Calculated properties

C4Si3Sn (#156), +1.5% biaxial strain in the (0001) plane
functional: GFN1-xTB (tight binding)
theoretical electronic band gap: 1.96 eV

SnGe2Si5 (P3m1), -0.8% biaxial strain in the (0001) plane
functional: GFN1-xTB (tight binding)
atomic volume: 23.3 Å³/atom

O3RuSr (#221), on the lattice of SrNbO3
functional: DFT (LDA)
N(E) within ~0.2 eV of EF: 0.748 states/eV per atom
spin polarization near the Fermi level: 13.48 %
highest spin moment of any atom: 0.964 μ_B
expt.: unstrained O3RuSr (perovskite, Pnma): ordered moment = 1.4 μB (for Ru, neutron diffraction)

KBSi2O6 (P212121), +3% uniaxial strain along [001]
functional: DFT-PBEsol
atomic volume: 12.5 Å³/atom
expt.: unstrained KBSi2O6 (P212121): volume = 12.23 Å³/atom (diffraction)

EuMgGe (Pnma)
functional: PBE+U
highest spin moment of any atom: 6.750 μ_B

CdMgO3Zn (#8)
functional: DFT (LDA)
remark: doubtful: it includes the strain energy of another functional's geometry
formation energy per atom: -1.80 eV per atom

Sc3In2N5 (I4/mmm)
functional: PET-OMAD-S (machine-learned potential)
elastic constant C44: 120.3 GPa

AgNaSe (#129)
functional: PET-MAD-S 1.6 (machine-learned potential)
lowest optical phonon frequency at Γ (imaginary shown as negative): 61.47 cm^-1

C5NNb8 (#65), -0.5% biaxial strain in the (010) plane
functional: DFT (LDA)
longest N–neighbour distance in the first coordination sphere: 2.170 Å
strain perpendicular to the (010) plane: 0.295 %

CMgNi3 (#221), -0.8% uniaxial strain along [001]
functional: DFT-PBE
ρ_calc: 6.354 g/cm3
mean NN distance: 2.062 Å
minimum first-shell coordination distance d_min of Ni: 1.895 Å
longest Ni–neighbour distance in the first coordination sphere: 1.914 Å
⟨ε⊥⟩: 0.200 %

ilmenite-type CdO3Ti, +2% biaxial strain in the (0001) plane
functional: GLLB-SC
theoretical minimum direct band gap: 5.258 eV
expt.: CdO3Ti (R-3): band gap = 4.0 eV (film, 151.04 nm, UV-Vis transmission)

Cs4Pb3GeBr12 (Im-3m)
functional: DFT-r2SCAN
atomic volume: 39.9 Å³/atom

Al4GeMgN6 (#8), on the lattice of MgAl4ZrN6
functional: DFT-PBEsol
electron band mass: 0.27 m₀

CaCrO4V (#74)
functional: PET-OMat-S (machine-learned potential)
Voigt–Reuss–Hill shear modulus: 31.49 GPa
Hill Young's modulus EH: 88.24 GPa

AlAs3In2 (#44)
functional: DFT-PBEsol
atomic volume: 26.2 Å³/atom

BaSrTa2O6 (P4/mmm), +1.6% uniaxial strain along [100], other dimensions held
functional: PET-MAD-S 1.6 (machine-learned potential)
energy relative to the unstrained structure: 3.780 meV atom⁻¹
uniaxial stress (+ tensile, − compressive): 5.564 GPa

BiIn3O6 (#146), -1.2% biaxial strain in the (11-20) plane
functional: DFT-PBE
atomic volume: 14.0 Å³/atom

GeO2 (#141)
functional: PBE0
theoretical minimum direct band gap: 5.684 eV
expt.: GeO2 (rutile, P42/mnm): band gap = 4.68 eV (10 K, optical absorption)

GeO4Sn (#65)
functional: DFT-PBEsol
remark: doubtful
mean high-frequency relative permittivity: 4.648

KMnI3 (P63/mmc)
functional: DFT-PBE
mh* (harmonic average over directions): 1.399 m₀
highest spin moment of any atom: 4.210 μ_B

NbSe3TeW (#156), +2% uniaxial strain along [1-100], other dimensions held
functional: r2SCAN+D3(BJ)
N(E) within ~0.2 eV of EF: 0.525 states/eV per atom
energy relative to the unstrained structure: 4.201 meV atom⁻¹
uniaxial stress (+ tensile, − compressive): 3.084 GPa

GeSc2Te4 (#166)
functional: rev-vdW-DF2
remark: doubtful: it includes the strain energy of another functional's geometry
formation energy per atom: -0.86 eV per atom

cubic perovskite F3KMg, -0.5% biaxial strain in the (110) plane
functional: RPBE
lowest optical phonon frequency at Γ (imaginary shown as negative): 130.8 cm^-1

Sn (#225)
functional: PBE+D2
atomic volume: 29.5 Å³/atom
expt.: Sn (I41/amd): volume = 27.06 Å³/atom (298 K, diffraction)